Simulation summary

crystal & space group & lab value & theory & bulk modulus [GPa] \\
\hline
monoclinic As1 Nb3 P2 & Cm & - & PET-MAD-S 1.6 (machine-learned potential) & 164 \\
Ta4Mo2RuCo & R-3m & - & MACE-MPA-0 (machine-learned potential) & 274 \\
orthorhombic C1 Ge1 Sn4 & Imm2 & - & PET-MAD-S 1.6 (machine-learned potential) & 60 \\
rocksalt yttrium monoarsenide & Fm-3m & - & SevenNet-0 (machine-learned potential) & 73 \\
TiNbCo6 & P4/mmm & - & SevenNet-0 (machine-learned potential) & 190 \\
cubic Ge1 Hf1 N8 Si4 & F-43m & - & PBEsol & 264 \\
niobium gallium carbide MAX phase & - & - & r2SCAN & 189 \\
beta-Sn3N4 & P63/m & Sn3N4 (Fd-3m): bulk modulus 158 GPa (powder, high-pressure X-ray diffraction in argon) & LDA & 130 \\
Y2ScAlN4 & R3m & - & PBEsol & 192 \\
In2GaAs3 & P3m1 & - & PBEsol & 59 \\
rhombohedral ordered AlTe$_{0.5}$Se$_{0.5}$ & R3m & - & PET-OMat-S+D3(BJ) (machine-learned potential) & 27 \\
tetragonal hafnium(IV) selenide (HfSe$_2$) & I-42d & - & PBE & 7 \\
rhombohedral ScTaC$_2$ (scandium tantalum carbide) & R-3m & - & PBEsol & 248 \\
galena (lead sulphide) & - & bulk modulus 62.8 GPa (rocksalt (B1)) & MS2 & 62 \\
rocksalt lanthanum monotelluride & - & bulk modulus 60.6 GPa & PBE & 55 \\
baddeleyite (zirconium oxide) & - & bulk modulus 187 GPa (single crystal, average of single-crystal elastic constants from Brillouin scattering) & PBEsol & 182 \\